Computed values

When Pd4Au2Cu5(001) surface [C2/m] (11.6 Å film) is calculated with HSE06 hybrid DFT, the calculated band gap is 0.00 eV.
We ran DFT-LDA on SrZnSb2 [I4/mmm] and found that its calculated band gap is 0.00 eV.
We ran r2SCAN+D3(BJ)-ATM+SOC on YClBr2 [C2/m] and found that its calculated band gap is 4.26 eV.
When LaSO(110) surface [Cmce] (8.0 Å film) is calculated with DFT-LDA, the calculated band gap is 1.79 eV. Experiment gives bulk LaSO (Cmce) a band gap of 2.56 eV (powder, diffuse reflectance).
When Sc4ZrPd5(110) surface [P4/mmm] (9.1 Å film) is calculated with HSE06 hybrid DFT, the calculated band gap is 0.00 eV.
When VCo5 [C2/m] is calculated with PBEsol+DMFT, the calculated band gap is 0.00 eV.
When ordered PbSn2ZnSe0.5S3.5 [P1] is calculated with sX-LDA, the calculated band gap is 0.95 eV.
When Nb2CN(110) surface [Cmc21] (4.1 Å film) is calculated with DFT-LDA, the calculated band gap is 0.00 eV.